First-principles data

With r2SCAN+rVV10, we obtain for LiIn2NpCl6 [C2/m] an electron density of states mass of 1.7 m_e, an effective density of conduction states at 300 K of 5.4e+19 per cm³, a distance to the next conduction band of its spin of 0.02 eV, a distance to the conduction bottom of the other spin of 0.05 eV, a hole mass of 43 m_e and a hole density of states mass of 12 m_e.

With r2SCAN+rVV10, we obtain for C16H16O5 [P21] a calculated least direct gap of 3.37 eV.

With r2SCAN, we obtain for La6Ag5Ga [Immm] a reflectance (450 nm) of 49 %, a reflectance (550 nm) of 52 %, a reflectance (633 nm) of 56 % and a reflectance (650 nm) of 57 %.

Calculations on Ca2AgAu4Ga3 [P-4m2] with r2SCAN yield a reflectance (450 nm) of 64 %, a reflectance (550 nm) of 72 %, a reflectance (633 nm) of 75 % and a reflectance (650 nm) of 75 %.

Calculations on CsNaWF6 [P-31c] with r2SCAN+U yield a nearest neighbours (W–F) of 1.98 Å, a nearest neighbours (Na–F) of 2.32 Å and a nearest neighbours (Cs–F) of 2.99 Å.

With r2SCAN+rVV10, we obtain for TlPaBr6 [R-3] a hole mass (in the ab plane) of 3.3 m_e and a hole mass (along c) of 1.9 m_e.

With r2SCAN shifted to the HSE06 gap, we obtain for K2Mo3O10 (dipotassium trimolybdate) [C2/c] a refractive index at 589 nm (at 20° from a) of 1.96, a refractive index at 589 nm (along b) of 1.98 and a refractive index at 589 nm (at 28° from c) of 2.02.

With r2SCAN, we obtain for K2PaNbO6 [P4mm] an electrons per atom (filled shells, Nb 4d) of 2.6, a band centre from the valence band top (filled shells, Nb 4d) of -3.30 eV, an electrons per atom (filled shells, O 2p) of 4.8 and a band centre from the valence band top (filled shells, O 2p) of -1.95 eV.

Calculations on BaSrLuBiO6 [Pc] with r2SCAN yield a calculated band gap of 2.34 eV.

Calculations on ordered Cs0.5K1.5CuAs [Pm] with r2SCAN+rVV10 yield an electron mass (along b) of 0.23 m_e, an electron mass (at 9° from a) of 0.56 m_e and an electron mass (at 9° from the normal to the ab plane) of 0.61 m_e.

With r2SCAN, we obtain for Ca2Cu7In12 [P-3] a resistivity times mean free path along worst axis of 22.1 ×10⁻¹⁶ Ω m².

With r2SCAN, we obtain for PdTe [R3m] (remark: metallic, and in good metals electrons carry most of the heat) a bulk over shear modulus of 2.86, a longitudinal sound speed of 3.90 km/s, a transverse sound speed of 1.90 km/s, a mean sound speed of 2.14 km/s, a Debye temperature of 225 K and a minimum lattice thermal conductivity of 0.53 W/(m K). When PdTe (NiAs-type hexagonal, P63/mmc) is measured, the Debye temperature is 213 K (single crystal, calorimetric, low-temperature specific heat).

With r2SCAN, we obtain for YCo3B2 [P6/mmm] an interband ε2 (0.5 eV) of 51, an interband ε2 (0.75 eV) of 37, an interband ε2 (1 eV) of 31, an interband ε2 (1.25 eV) of 31, an interband ε2 (1.5 eV) of 29 and an interband ε2 (2 eV) of 20.

Calculations on CaMgPdAg [F-43m] with r2SCAN yield a formation energy of -0.41 eV/atom.

With r2SCAN, we obtain for Co3Ga4 [R-3m] a formation energy of -0.16 eV/atom.

Calculations on ZrMoSi [I4/mmm] with r2SCAN yield a resistivity times mean free path along worst axis of 14.8 ×10⁻¹⁶ Ω m².

Calculations on Cs2CeInCl6 [Pmmn] with r2SCAN+U yield an electrons per atom (filled shells, Cs 5p) of 6.0, a band centre from the valence band top (filled shells, Cs 5p) of -8.43 eV, an electrons per atom (filled shells, Ce 5d) of 1.6, an electrons per atom (filled shells, Ce 4f) of 1.2, a band centre from the valence band top (filled shells, Ce 4f) of -0.20 eV and an electrons per atom (filled shells, In 5s) of 1.9.

Calculations on CaLaMnFeO6 [Pc] with r2SCAN+U yield a bulk modulus of 186 GPa.

Calculations on KCmS4 [P4/nbm] with r2SCAN yield a net moment of 0.00 μB per formula unit.

Calculations on RbTlFe2Cl8 [C2/m] with r2SCAN+U+rVV10 yield a field gradient Vzz (Fe) of -2.00 ×10²¹ V/m² and a field gradient's asymmetry (Fe) of 0.38.

With r2SCAN+rVV10, we obtain for Cr2(NH3)6(NH2)3I3 [P6_3/mmc] an electron mass (in the ab plane) of 4.9 m_e and an electron mass (along c) of 4.8 m_e.

Calculations on RbK2YCl6 [R3] with r2SCAN+rVV10 yield an electron effective mass of 12.00 m_e.

With r2SCAN, we obtain for La3IrPt [C2/m] a plasma frequency of 2.51 eV, a rms Fermi velocity of 3.41 ×10⁵ m/s, a resistivity times mean free path of 28.1 ×10⁻¹⁶ Ω m², a lowest plasma frequency of 2.31 eV, a highest plasma frequency of 2.73 eV and a resistivity times mean free path along best axis of 24.9 ×10⁻¹⁶ Ω m².

With r2SCAN, we obtain for Sc5Pd4Si6 [Immm] a field gradient Vzz (Pd) of 5.68 ×10²¹ V/m², a field gradient's asymmetry (Pd) of 0.50, a quadrupole coupling size (Pd) of 90.7 MHz and a highest NQR line (Pd) of 26.1 MHz.

With r2SCAN, we obtain for Na2PtO2 [Immm] a mean Bader charge (Na) of 0.86 e, a mean Bader charge (Pt) of 0.57 e and a mean Bader charge (O) of -1.15 e.

With r2SCAN+rVV10, we obtain for AgHgBr2Cl [P21/m] a hole density of states mass of 2.6 m_e, an effective density of valence states at 300 K of 1e+20 per cm³ and a distance to the next valence band of 0.17 eV.

Calculations on Cu2PdSe3 [C2/m] with r2SCAN yield a mean Bader basin volume (Cu) of 13.1 Å³, a mean Bader basin volume (Pd) of 16.1 Å³ and a mean Bader basin volume (Se) of 24.5 Å³.

Calculations on CaPt2In [P6_3/mmc] with r2SCAN yield a plasma frequency of 4.98 eV, a rms Fermi velocity of 6.92 ×10⁵ m/s, a resistivity times mean free path of 14.9 ×10⁻¹⁶ Ω m², a lowest plasma frequency of 4.17 eV, a highest plasma frequency of 5.34 eV and a resistivity times mean free path along best axis of 13.4 ×10⁻¹⁶ Ω m².

Calculations on Sr5VN5 [Pbcm] with r2SCAN yield an electrons per atom (filled shells, V 3d) of 3.2, a band centre from the valence band top (filled shells, V 3d) of -2.41 eV, an electrons per atom (filled shells, N 2p) of 4.6 and a band centre from the valence band top (filled shells, N 2p) of -1.40 eV.

Calculations on PdPb2 [I4/mcm] with r2SCAN yield a shear modulus of 19.5 GPa, a Young's modulus of 53.9 GPa, a Poisson ratio of 0.38, a density of 12.2 g/cm³, a hydrostatic bulk modulus of 74.2 GPa and a universal anisotropy index of 0.49.

Calculations on TiIrPtGa [I-4m2] with r2SCAN yield a quadrupole coupling size (Ga) of 8.11 MHz and a highest NQR line (Ga) of 4.06 MHz.

With r2SCAN, we obtain for Sc5ZnIn4 [P4/mmm] an electrons per atom (filled shells, Sc 3d) of 2.0, a band centre from the Fermi level (filled shells, Sc 3d) of -1.58 eV, an electrons per atom (filled shells, Zn 3d) of 9.9, a band centre from the Fermi level (filled shells, Zn 3d) of -7.49 eV, an electrons per atom (filled shells, In 5s) of 1.2 and a band centre from the Fermi level (filled shells, In 5s) of -6.02 eV.